Computed values

With PBE+D3(BJ), we obtain for a (0001) slab of α-Ga2O3 (6.8 Å thick film) a calculated band gap Eg of 2.89 eV. Measurements on bulk Ga2O3 (α, corundum, R-3c) find a band gap of 5.1 eV.
Calculations on a (11-20) slab of rhombohedral Al2PSb (No. 160) (8.3 Å thick film) with PBE0@PBE yield an E_vac − E_VBM of 5.81 eV.
Calculations on rock salt InN with PET-OMat-S (machine-learned potential) yield an average volume per atom of 13.1 Å^3/atom. When InN (P63mc) is measured, the volume is 15.39 Å³/atom (diffraction).
Calculations on a (010) slab of orthorhombic AlBN2 (No. 26) (5.0 Å thick film) with PBEsol yield a nearest-neighbor distance averaged over all atoms of 1.635 Å, an extent of the slab's atomic coordinates along the surface normal of 3.161 Å and a shortest interatomic distance of 1.564 Å.
Calculations on F substituting for O (next to 2 Zn) in Sn3ZnO4 (Pmm2) (1 in 16) with PBE+D3(BJ) yield a substitutional energy of -0.20 eV.
Calculations on a free-standing 2D crystal of orthorhombic PbBr2 (No. 62) (1 layer thick) with rev-vdW-DF2 yield an E_vac − E_VBM of 7.15 eV.
With PBE, we obtain for neutral Pt on the Fe site (PtFe) (next to 3 Fe, 6 Ni and 3 Pt) in monoclinic FePtNi (No. 8) (36-atom host supercell) a DOS near EF (about ±0.4 eV) of 0.983 states/eV per atom, a degree of spin polarisation around EF of -48.32 %, a net spin magnetization integrated over the cell of 44.7 μ_B and a maximum atom-resolved spin moment of 2.984 μ_B.
Calculations on the (100) surface of Te8S (C2) (14.7 Å film) with HSE06@PBE yield a calculated band gap Eg of 0.92 eV.